At the r2SCAN+rVV10 level, H2 adsorbed on amorphous TiO<sub>2</sub> surface with OH groups at a density of 4.1 nm⁻², following the adsorption step Ru(PhEt)(Et-chd) + O-H* → O-Ru(PhEt)(Et-chd·H)* (1.46 nm² cell) (remark: one patch of a glass that a learned potential made; the precursor's own reaction is doubtful) shows a change in surface dipole moment per simulation cell upon adsorption (positive when its positive end faces outward) of 0.00 e Å, a ΔE<sub>ZPE</sub> of adsorption of 0.05 eV and an adsorption entropy ΔS<sub>ads</sub> at 250 °C and 1 bar, harmonic approximation of -69 J/(mol K). According to r²SCAN, Hf<sub>3</sub>P<sub>2</sub> (space group Pnma) (axes b < c < a) has a unit-cell edge length a of 10.173 Å, a unit-cell parameter b of 3.584 Å and a cell parameter along the c axis of 9.820 Å. As measured, Hf3P2 (Pnma) has a = 10.128, b = 3.571, c = 9.868 Å (293 K, diffraction, on the paper's own axes). At the r²SCAN level, Si-site B at the Σ11 symmetric tilt grain boundary with (113) boundary plane and [1-10] tilt axis in fluorite NiSi<sub>2</sub> (one solute atom per 0.72 nm²) (remark: not checked against measurements; the solute relaxes over 1 Å off that site) shows an impurity segregation energy at the most favourable site with respect to a substitutional lattice site in bulk NiSi<sub>2</sub> (negative = exothermic) of -1.05 eV. At the ωB97M-V/SMD//B3LYP-D4 level, the second transition state in the aqueous cleavage of the Y-O bond of Y(OH)2(H2O)-OSi(OH)3 (a cluster model of a silicate of Y) by F⁻ (3 further explicit waters, etchant at 1 mol/L, a path on which the metal first binds the new group; at this point: 2 H transfers) shows a WBI(Y–O_leaving) of 0.25, an IAO net charge q(Y) of the central atom of 1.45 e and a net atomic charge of the leaving O from IAO population analysis of -0.92 e. According to r2SCAN + T-matrix and Boltzmann transport, O<sub>C</sub> in 3C-SiC (charge +1, 1 unpaired electron, no free-carrier scattering) (remark: this method missed its lab check on dopants that give free carriers; the defect's scattering is probably a little low; leaves out scattering by the defect's spin or reorientation) has a defect concentration n<sub>d</sub> that lowers κ<sub>L</sub> by 10% at 300 K of 4e+18 per cm³ and a defect concentration n<sub>d</sub> that lowers κ<sub>L</sub> by 50% at 300 K of 1.2e+20 per cm³. At the r²SCAN level, Sn-doped, O-deficient polar orthorhombic Pca2_1 ZrO<sub>2</sub> with Sn on 6.25% of cation sites and uncompensated vacancies on 3.12% of O sites (stress-free, one quasi-random Zr30Sn2O62 cell, single domain, axis 1 the long one and 3 along the polarization as counted from fluorite) (remark: not checked against measurements) shows a piezoelectric strain coefficient d<sub>33</sub> of -0.7 pm/V, a piezoelectric strain coefficient d<sub>31</sub> of -4.7 pm/V, a piezoelectric strain coefficient d<sub>32</sub> of -4.1 pm/V, a piezoelectric strain coefficient d<sub>15</sub> of -5.5 pm/V, a piezoelectric strain coefficient d<sub>24</sub> of 9.0 pm/V and a film piezoelectric modulus d33,f under substrate clamping, along c of -3.27 pm/V. At the ωB97X-D3(BJ) level, gaseous Ru(NH2)2⁺ (doublet, cation of: diamidoruthenium) shows a zero-point energy of 1.431 eV, a min. harmonic vib. freq. of 192 cm^-1 and a highest normal-mode frequency (harmonic) of 3595 cm^-1. According to scalar-relativistic r2SCAN, an isolated pair of neutral Ga and Y atoms (lowest electronic state found, head-on collision, by centre-of-mass energy) (remark: not checked against measurements) has a minimum internuclear distance at a collision energy of 1000 eV of 0.610 Å and a minimum internuclear distance at a collision energy of 3000 eV of 0.4286 Å. According to r2SCAN on r2SCAN+rVV10 geometries, a C atom (bonded to H, O and 2 C; one of 4 alike) of intact adsorbed Ti(OiPr)4 on bare, unpassivated (0001) surface of the α polymorph of Al<sub>2</sub>O<sub>3</sub> (coverage 0.73 per nm²) has a ground-state QTAIM charge of C of 0.49 e, a Bader charge of C with the core hole (hole charge included) of -0.59 e, a Bader electrons gained by the adsorbate upon core-hole creation (overestimates the charge transfer) of 0.15 and an initial-state ΔBE(C 1s) range across like atoms (max − min) of 0.47 eV. At the ωB97M-V//r2SCAN+rVV10 level, the reaction N-MoCl4* + NH3 + NH3 → N-MoCl3(NH2)* + NH3·HCl (co-reactant's ligand exchange; following N-H* + MoCl5 → N-MoCl4* + HCl; the grafted Mo is bonded to one N of the surface; one surface proton has also moved) on β-Si3N4(0001) with 6.0 NH2 and 6.0 NH per nm² (1.50 nm² cell) (remark: r2SCAN+rVV10 missed its lab check on barriers; the saddle may be that of another motion) shows an E<sub>a</sub> from the adsorbed state of 1.01 eV, a transition-state energy relative to the separated reactants of -0.34 eV and a reverse barrier from an intermediate of 0.47 eV. According to r2SCAN+rVV10, an individual ruthenium adatom on a two-monolayer pseudomorphic niobium film on Ta(110) (remark: the added element's arrangement is assumed) has a nearest Nb neighbor distance in the transition-state geometry of the most favorable hop of 2.34 Å, a saddle-point height over the outermost atom of the clean surface, lowest-energy hopping path of 1.74 Å, a net Bader charge at the saddle point of the lowest-energy hopping path of -0.88 e and an abs(m<sub>s</sub>) of the adatom from Hirshfeld partitioning, saddle point of the lowest-barrier hop of 0.00 Bohr magnetons. According to r²SCAN, RuAl (CsCl prototype), Σ3 (111)[1-10] symmetric tilt grain boundary, Cl on Al site (substituting on the most open Al site, one solute atom per 0.62 nm²) (remark: not checked against measurements) has a segregation energy relative to a substitutional site in bulk RuAl (negative = favorable segregation) of -0.58 eV. According to r²SCAN, H at the Al(111)/TiN(111) coincidence interface with Ti-terminated TiN (one solute atom per 0.90 nm², matched at 13:12 surface cells, rotated by 16.1°, TiN strained by -1.7% and -1.7%) (remark: this method missed its lab check; an idealized interface, with no sites tried inside the TiN; the fracture surfaces are metastable; the conductor would break within itself first) has a Rice-Wang embrittlement energy per solute atom, signed negative for embrittlers and positive for cohesion enhancers, solute ending up on the TiN fracture surface of -1.40 eV and a solute-induced change in the work of separation per unit area, with the solute left on the TiN fracture surface of -0.25 J/m^2. According to LC-ωPBE-D3(BJ)/SMD//B3LYP-D4, the oxidation of the Ge–H bond in the Ge cluster model Ge(GeH<sub>3</sub>)<sub>3</sub>-H by peracetic acid in aqueous solution (3 further explicit waters, etchant at 1 mol/L, one-step oxidation) (remark: this method missed its lab check; B3LYP-D4 and ωB97M-V disagree, so the saddle may be misplaced; ωB97M-V's barriers for Ge and SiGe are far above those from measured etch rates) has an activation free energy at 25 °C (largest rise from the reactants or any earlier minimum) of 135.0 kJ mol⁻¹ and a log10(k<sub>Eyring</sub>/s⁻¹) per bond at 25 °C with 1 mol/L etchant of -10.9. At the HSE06 on r2SCAN+rVV10 geometries level, a freestanding ZrO<sub>2</sub> membrane with (110) faces and 6 cation layers, derived from the tetragonal P42/nmc polymorph (indexed on a 3.6 × 3.6 × 5.2 Å cell, with 1 × (O replaced by 2 Cl) on each face per 26 Å² cell) (remark: not checked against measurements) shows an E<sub>rel</sub> of the parent crystal (reference: bulk monoclinic P21/c) of 95.3 meV per cation. According to r2SCAN + one-dimensional multiphonon theory with HSE06 coupling, V<sub>O</sub> in beta-Ga<sub>2</sub>O<sub>3</sub> (space group C2/m) (on the O site with 3 Ga neighbours at a mean 1.91 Å, net spin 1 μB at charge +1 and 0 μB at charge 0, in a metastable form at charge 0) (remark: one charge is never the lowest (negative U); the host also self-traps holes; such values missed their lab check badly, and real capture can be far faster) has a direct MPE hole capture cross section at 300 K (initial charge 0) of 5.3e-16 cm². At the HISS level, V_O in a-In-Ga-O (In:Ga = 1:1) (remark: a learned potential made the glass; not checked against measurements; some of its traps are shallow in r2SCAN, and may ionise in a larger cell) shows a spread (1σ) of the +2/0 defect transition level over sites of 0.47 eV, a site-to-site variation (standard deviation) of the +2/0 level, after any energetically favorable hop at each charge of 0.45 eV and a site-to-site standard deviation of the ε(+2/0) charge-transition level, both charge states at the same site of 0.39 eV. At the r2SCAN+rVV10 level, Co-substituted polar orthorhombic ZrO<sub>2</sub> with Co on 3.12% of cation sites and 1.56% of the O sites vacant to compensate it (stress-free, one quasi-random Zr31CoO63 cell, uniform polarization reversal with oxygen crossing the cation planes, through Pbcm) shows an average relative displacement of anions and cations on polarization reversal of 0.705 Å and an average dynamical charge per anion along the switching path of -2.00 e. At the harmonic transition-state theory on rev-vdW-DF2 level, the decomposition of surface-bound CHCHCH to surface-bound C<sub>2</sub>H<sub>2</sub> and CH on silicon-terminated tetragonal MoSi<sub>2</sub>(112) (remark: this method missed its lab check on barriers; the surface itself rearranges) shows a log₁₀ of the forward rate constant k<sub>f</sub> (s⁻¹) at 200 °C of 1.6, a log₁₀ of the forward rate constant k<sub>f</sub> (s⁻¹) at 300 °C of 3.6, a log₁₀ of the forward rate constant k<sub>f</sub> (s⁻¹) at 400 °C of 5.0 and a log10 k<sub>b</sub> (s⁻¹ per site, unit coverages) at 300 °C of 1.8. At the PBEsol on HSE06 geometries level, a V<sub>Si</sub>-V<sub>Ge</sub> pair in zincblende Si<sub>0.5</sub>Ge<sub>0.5</sub> (an ordered alloy, charge -3, spin 1/2, about C1 symmetry, nucleus: Ge with 3 Si at 2.42 to 2.44 Å, with the most spin) (remark: sensitive to the k-mesh; the isotropic part lacks core polarization) shows an isotropic component of the germanium-73 hyperfine tensor of -111 MHz and an anisotropic ⁷³Ge hyperfine coupling constant b (A∥ = a + 2b) of -6.11 MHz. According to PBE0-D3(BJ), gaseous RhCp(CO)(PH3) has a d<sub>min</sub>(Rh-C), central atom to ligand of 1.823 Å, a largest Rh-C separation between central Rh and a ligand C of 2.300 Å, a R(Rh-P), central atom-ligand of 2.203 Å, an IAO net atomic charge on the central rhodium atom of 0.37 e and a QTAIM charge on the central Rh of 0.24 e. At the B2GP-PLYP-D3(BJ)//ωB97X-D3(BJ) level, the gas-phase dissociation SiMe3I → SiMe2I + CH3 (remark: not checked against measurements) shows a bond strength (BDE, 0 K) of 3.78 eV. At the rev-vdW-DF2 with HSE06 band edges level, Sc on In's site in ZnInGaO4 (space group R3m) (with the pure elements as reservoirs) (remark: not checked against measurements) shows an energy of defect formation with the Fermi level at the gap centre of -4.76 eV and an equilibrium charge state for a mid-gap Fermi level of 0.00 e. At the harmonic transition-state theory on optB88-vdW//rev-vdW-DF2 level, the reaction SiHN(CH3)2* → SiN(CH3)2* + H* on Si-terminated CoSi2(111) (remark: the same calculation in rev-vdW-DF2 missed its lab check on barriers) shows a log₁₀ of the forward rate constant k<sub>f</sub> (s⁻¹) at 200 °C of 6.5, a log₁₀ of the forward rate constant k<sub>f</sub> (s⁻¹) at 300 °C of 7.7, a log₁₀ of the forward rate constant k<sub>f</sub> (s⁻¹) at 400 °C of 8.5 and a log10 k<sub>b</sub> (s⁻¹ per site, unit coverages) at 300 °C of 7.8. At the ωB97M-V//ωB97X-D3(BJ) level, the gas-phase dissociative ionization e⁻ + MoMeCl4 → MoMeCl3⁺ + Cl + 2 e⁻ (remark: not checked against measurements) shows a thermodynamic threshold energy at 0 K of 10.53 eV. At the HSE06 ΔSCF on r2SCAN+rVV10 geometries level, a Hf atom (bonded to 4 O, and to O of the surface) of intact adsorbed Hf(OMe)4 on non-crystalline SiO<sub>2</sub> carrying 4.1 Si-CH<sub>3</sub> terminations per nm² of surface (coverage 0.69 per nm²) (remark: its lab check passed, but had no case like this; one small patch, and a learned potential made the glass; its calibration, in a metal, may not carry over; less sure for a transition metal in a compound) shows a Hf 4f7/2 core-electron binding energy (CEBE) from the adsorbate-free substrate's vacuum level on a scale anchored to one measured line of 21.50 eV. At the rev-vdW-DF2 level, C<sub>6</sub>H<sub>6</sub>* on Si-terminated t-WSi<sub>2</sub>(112) (remark: this method missed its lab check) shows a ΔE<sub>ads</sub> (negative for stable adsorption) of -0.99 eV and a ΔE<sub>f</sub> [CH<sub>4</sub>(g)/H<sub>2</sub>(g) reference] of 5.37 eV. At the r²SCAN level, an Y<sub>Hf</sub>-Si<sub>Hf</sub> pair in monoclinic HfO<sub>2</sub> (space group P2<sub>1</sub>/c) (charge -1, C1 symmetry, local vibrational mode: the 3rd highest of 3, mainly a stretch of O-Si) (remark: the structure may be metastable in r2SCAN; may lie within the host's longitudinal optical band) shows a normalized kinetic energy distribution (KED) weight in the mode for a neighboring O atom 1.66 Å away from the defect's Si of 0.59, a fraction of the mode's kinetic energy localized on the defect's Si atom of 0.19, a normalized kinetic energy distribution (KED) weight in the mode for a neighboring O atom 1.64 Å away from the defect's Si of 0.06 and a normalized kinetic energy distribution (KED) weight in the mode for a neighboring O atom 1.71 Å away from the defect's Si of 0.05. According to TASK, V_O near the HfO<sub>2</sub>/Si(001) interface (6.6 Å into the amorphous HfO2 from interface 2, the lower (001) face of Si against HfO2, at a site bonded to 3 Hf) (remark: one site in one model; a lower structure may be missing; the same calculation in HSE06 missed its lab check) has an effective U for charge state +1 of -0.32 eV. According to r2SCAN+rVV10, Ru_6 cluster on the clean Ta-terminated θ-TaN(0001) surface (lowest form found, unreacted with the surface) (remark: this method missed its lab check; a larger cell may hold a lower, longer shape; the program warned about an electronic state; the slab's magnetism may be an artefact) has a reaction energy for cluster(N) → cluster(N−1) + isolated adatom, all adsorbed of 0.00 eV and a dissociation energy into adsorbed 4-atom and 2-atom clusters of 0.18 eV. According to harmonic transition-state theory on optB88-vdW//rev-vdW-DF2, Al(CH<sub>3</sub>)<sub>3</sub>(a) + MoO<sub>2</sub>F<sub>2</sub>(a) → Al(CH<sub>3</sub>)<sub>3</sub>F(a) + MoO<sub>2</sub>F(a) on a Mo(110) surface (remark: the same calculation in rev-vdW-DF2 missed its lab check on barriers; only an estimate, as no saddle converged; further bonds break past the saddle) has a log10 k<sub>fwd</sub> (s⁻¹ per site, unit coverages) at 200 °C of 8.7, a log10 k<sub>fwd</sub> (s⁻¹ per site, unit coverages) at 300 °C of 9.5, a log10 k<sub>fwd</sub> (s⁻¹ per site, unit coverages) at 400 °C of 10.1 and a log10 k<sub>b</sub> (s⁻¹ per site, unit coverages) at 300 °C of 7.1. According to transition-state theory on r2SCAN-D4//PBE0-D3(BJ), the gas-phase reaction In(iBu)3 → InH(iBu)2 + Me2C=CH2 (remark: not checked against measurements) has a log10[k∞(200 °C)/s⁻¹] of 0.3, a log10[k∞(300 °C)/s⁻¹] of 2.5 and a log10[k∞(400 °C)/s⁻¹] of 4.0.